DFT results

With r2SCAN, we obtain for Be4Al5B11O28 (P1) a mean atomic volume of 8.3 Å³ per atom.
Calculations on Na2CdS2 (No. 115) with r2SCAN yield a mean atomic volume of 21.7 Å³ per atom.
With r2SCAN, we obtain for YZrSi2 (P21/m) a mean atomic volume of 19.5 Å³ per atom.
With PBE, we obtain for NaCl-type ScC a mean atomic volume of 12.8 Å³ per atom.
Calculations on TlCu5Se3 (P21/m) with r2SCAN yield a mean atomic volume of 19.1 Å³ per atom.
When KZnSb (P63/mmc) is measured, the volume is 31.24 Å³/atom (diffraction). With r2SCAN+rVV10, we obtain for KZnSb (No. 187) a mean atomic volume of 30.8 Å³ per atom.
Calculations on Cs2Pt7 (P6/m) with r2SCAN yield a mean atomic volume of 29.8 Å³ per atom.
With vdW-DF-cx, we obtain for TiSe3 (P21/m) a mean atomic volume of 20.6 Å³ per atom.
Calculations on TiPt2Au (No. 129) with r2SCAN yield a mean atomic volume of 15.7 Å³ per atom.
With r2SCAN, we obtain for ThOsIrSiP (P4/nmm) a mean atomic volume of 16.9 Å³ per atom.
With PBE, we obtain for CsLu4In5 (No. 123) a mean atomic volume of 28.7 Å³ per atom.
Calculations on RbBi2F7 (P-421m) (no spin) with r2SCAN yield a mean atomic volume of 17.6 Å³ per atom.
Experimentally, TiPt3 (P-3m1) has a volume of 14.61 Å³/atom (diffraction). Calculations on TiPt3 (No. 59) with PBE yield a mean atomic volume of 15.4 Å³ per atom.
Calculations on La3Lu (No. 221) with PBE yield a mean atomic volume of 35.0 Å³ per atom.
In experiments on Be(OH)2 (P212121), the volume is 7.38 Å³/atom (diffraction). With r2SCAN+rVV10, we obtain for Be(OH)2 (No. 137) a mean atomic volume of 6.5 Å³ per atom.
With r2SCAN, we obtain for VCuGa2 (P4/mmm) a mean atomic volume of 13.3 Å³ per atom.
Calculations on LuRhCu4 (No. 216) with r2SCAN yield a mean atomic volume of 13.7 Å³ per atom.
When NdPt3B (P4mm) is measured, the volume is 16.06 Å³/atom (diffraction). With r2SCAN, we obtain for NdPt3B (No. 99) a mean atomic volume of 16.4 Å³ per atom.
With r2SCAN+rVV10, we obtain for Pa3SnB (No. 221) a mean atomic volume of 22.9 Å³ per atom.
With r2SCAN+rVV10, we obtain for BaInSiH (No. 166) a mean atomic volume of 24.9 Å³ per atom.
Calculations on Ir3Ge5Si2 (No. 139) with r2SCAN yield a mean atomic volume of 16.0 Å³ per atom.
As measured, ThAu2In (Fm-3m) has a volume of 22.09 Å³/atom (diffraction). Calculations on ThAu2In (Fm-3m) with PBE yield a mean atomic volume of 23.2 Å³ per atom.
With LDA, we obtain for Ti2Mo5S13 (No. 146) a mean atomic volume of 16.5 Å³ per atom.
With HSE06+D3, we obtain for TlAlSe2 (No. 140) a mean atomic volume of 24.7 Å³ per atom.